Computed values

Calculations on Mn₅O₈ (Imm2, no. 44) with r2SCAN+U (remark: the magnetic order is undecided) yield a magnetic moment per atom of 0.69 Bohr magnetons per atom.
Calculations on MoIBr₂ (Cmcm, no. 63) with r2SCAN+U yield a mass density of 4.42 g/cm^3 and a decomposition energy ΔE_d (compound minus competing phases) of 2 meV atom⁻¹.
Calculations on Ca₂Pt₉Cu₂B₄ (P6/mmm, no. 191) with DFT-PBE yield a magnetic moment per atom of 0.00 Bohr magnetons per atom.
Calculations on TmPt₂ (Fd3̄m, no. 227) with DFT-PBE yield a modulus of rigidity of 75 GPa and a Young's modulus of 196 GPa.
With r2SCAN+rVV10, we obtain for MnBeGe (P6₃/mmc, no. 194) a cell volume per atom of 12.7 Å³/atom.
Calculations on plumboselite (Pb₃O₂(SeO₃)) (Cmc2₁, no. 36) with hybrid DFT (HSE06) yield a computed band gap of 3.58 eV.
Calculations on ScCrN₂ (Fmmm, no. 69) with r2SCAN+rVV10 yield a largest atomic magnetic moment of 2.33 μB, a μ_0M of 0.00 T and a lowest energy among non-FM spin configurations, referenced to FM of -151 meV per magnetic atom.
With PBEsol+DMFT at 600 K, we obtain for orthorhombic LuFeO₃ (Pnma, no. 62) a magnetic-ion share of the DOS at whichever edge of that gap has the smaller share of 36 %.
Calculations on GdB₂C (I4₁/amd, no. 141) with DFT (r2SCAN) yield a cell volume per atom of 11.6 Å³/atom.
With DFT (r2SCAN), we obtain for La2O2Te (P-3m1) a mass density of 6.41 g/cm^3, a decomposition energy ΔE_d (compound minus competing phases) of 111 meV atom⁻¹ and a crystal binding energy relative to isolated atoms of 6.35 eV per atom.
With DFT (r2SCAN), we obtain for ZnGeTeO₆ (P312, no. 149) a mass density of 6.19 g/cm^3 and a crystal binding energy relative to isolated atoms of 4.17 eV per atom.
Calculations on Lu2Pd2Tl (P4/mbm) with DFT (r2SCAN) yield a computed band gap of 0.00 eV.
With DFT (r2SCAN), we obtain for Th₂ReOs₃ (Amm2, no. 38) a magnetic moment per atom of 0.00 Bohr magnetons per atom.
Calculations on BaMnRuH₆ (Fdd2, no. 43) with DFT (r2SCAN) yield a cell volume per atom of 12.0 Å³/atom.
In the lab, AgF (Fm-3m) shows a band gap of 2.8 eV (4.8 K). Calculations on NaCl-type argentous fluoride with DFT (r2SCAN) yield a computed band gap of 0.00 eV.
With hybrid DFT (HSE06), we obtain for RbAgBr₄ (P2₁/c, no. 14) a computed lowest direct bandgap of 1.61 eV.
Calculations on KZnBi (P6₃/mmc, no. 194) with hybrid DFT (HSE06) yield a formation enthalpy of -0.36 eV per atom.
Experiment gives NbN (Fm-3m) a volume of 10.47 Å³/atom (diffraction). With DFT (r2SCAN), we obtain for niobium(III) nitride (R3̄m, no. 166) a cell volume per atom of 10.8 Å³/atom.
With r2SCAN+rVV10, we obtain for VTcI₆ (Fdd2, no. 43) a maximal altermagnetic spin-splitting energy of 0.44 eV, a mean altermagnetic band splitting of 0.125 eV and an energy of the lowest non-altermagnetic order relative to the lowest altermagnetic order of 1.2 meV per magnetic atom.
Calculations on Ba4MnO5 (Pmmn) with r2SCAN+U yield a computed lowest direct bandgap of 0.77 eV.
Calculations on Na₂Li₂BaTe₃ (P4mm, no. 99) with HSEsol yield a computed band gap of 2.23 eV.
Calculations on double perovskite barium lutetium tantalate with an optimally tuned hybrid with spin-orbit coupling yield a computed band gap of 5.62 eV.
Calculations on InTaF6 (Fm-3m) with DFT (r2SCAN) yield a formation enthalpy of -3.10 eV per atom.
Calculations on Sc₂Pt (Pnma, no. 62) with DFT (r2SCAN) yield a modulus of rigidity of 29 GPa and a Young's modulus of 79 GPa.
Calculations on MgMn2P2 (P-3m1) with r2SCAN+rVV10 yield a magnetic moment per atom of 0.00 Bohr magnetons per atom.
With DFT (r2SCAN), we obtain for LiLaIrIn4 (P4/mmm) a cell volume per atom of 23.9 Å³/atom.
Calculations on Ta2Os3Ir3 (P63/mmc) with DFT (r2SCAN) yield a magnetic moment per atom of 0.00 Bohr magnetons per atom.
With DFT (LDA), we obtain for Mn2Ge (P63/mmc) a stabilization energy of the lowest collinear or noncollinear state relative to the ferromagnet of 34 meV per magnetic atom.
With diffusion Monte Carlo on cohesion (with LDA's fixed nodes), we obtain for Ca₄SbAsO (I4mm, no. 107) a DMC cohesive energy of 4.04 eV per atom.
With DFT-PBE, we obtain for skutterudite LaRu₄P₁₂ a formation enthalpy of -0.71 eV per atom.
With DFT (r2SCAN), we obtain for LaCr₂SiN (Cmcm, no. 63) a magnetic moment per atom of 0.00 Bohr magnetons per atom.
Calculations on Rh₂InPb (Fm3̄m, no. 225) with DFT (r2SCAN) yield a magnetic moment per atom of 0.17 Bohr magnetons per atom.